Calculated properties

* trigonal TiPt₂Si₆ (P-3m1, no. 164), on the lattice of TiNi2Si6: hybrid DFT (HSE06) calculated electronic band gap 0.00 eV
* trigonal AsTe₂ (P-3m1, no. 164): OFR2 calculated electronic band gap 0.00 eV
* tetragonal CClN (I4mm, no. 107): HSE06+D3(BJ) calculated electronic band gap 7.03 eV
* tetragonal Ca₅Bi₂O₂ (P4/mmm, no. 123), +2.4% biaxial strain in the (001) plane: RS-DDH calculated electronic band gap 1.43 eV
* PbHg2STe2 (Imm2), on the lattice of PbCd2STe2: hybrid DFT (HSE06) calculated electronic band gap 1.11 eV
* orthorhombic Fe₃Pd₂Ni (Imma, no. 74), +1.6% biaxial strain in the (001) plane: DFT (r2SCAN) calculated electronic band gap 0.00 eV
* Co4Pd3Ni (Immm): PBEsol+DMFT calculated electronic band gap 0.00 eV
* pre-perovskite PbTiO₃: hybrid DFT (HSE06) calculated electronic band gap 3.48 eV
* triclinic C₁₄H₁₆Cl₂N₂O₆ (P-1, no. 2), -1.2% biaxial strain in the (100) plane: HSE06+D3(BJ) calculated electronic band gap 2.49 eV
* trigonal CdHg₇S₆Se₂ (P3m1, no. 156): hybrid DFT (HSE06) calculated electronic band gap 0.17 eV
* monoclinic CdClI (P2₁/m, no. 11), +2.4% uniaxial strain along [001]: HSE06+D3 calculated electronic band gap 3.33 eV
* orthorhombic Pt₃Ir₂Al (Cmmm, no. 65): DFT (PBEsol) calculated electronic band gap 0.00 eV
* orthorhombic Rh₃NiAl₆ (Amm2, no. 38), at 12 GPa: r²SCAN+rVV10 calculated electronic band gap 0.00 eV
* hexagonal Cs₂AgCuTe₂ (P-6m2, no. 187): r²SCAN50 calculated electronic band gap 3.68 eV
* rhombohedral Ga₅N₃Sb₂ (R3m, no. 160): MVS calculated electronic band gap 0.00 eV
* monoclinic ZrW₂MoSe₃S₅ (Pm, no. 6), +1% uniaxial strain along [100], other dimensions held: HSE06+D3(BJ) calculated electronic band gap 0.00 eV
* Pt3Cd7 (Im-3m): DFT (PBEsol) calculated electronic band gap 0.00 eV
* IrMn7 (Fm-3m): BLYP calculated electronic band gap 0.00 eV
* tetragonal WSbBi (I4/mmm, no. 139), +1.6% uniaxial strain along [001], other dimensions held: SCAN calculated electronic band gap 0.00 eV
* HfMoSi (P-62m): hybrid DFT (HSE06) calculated electronic band gap 0.00 eV
* Pt6Al8Si (R-3): PBEsol+SOC calculated electronic band gap 0.00 eV
* trigonal PtAgF₆ (P-31c, no. 163): DFT (PBEsol) calculated electronic band gap 0.00 eV
* orthorhombic AgAlS₂ (Ama2, no. 40): hybrid DFT (HSE06) calculated electronic band gap 1.25 eV [observed: AgAlS2 (I-42d): band gap 3.13 eV (single crystal, room-temperature gap)]
* orthorhombic WMoRuNi (Pmm2, no. 25): hybrid DFT (HSE06) calculated electronic band gap 0.00 eV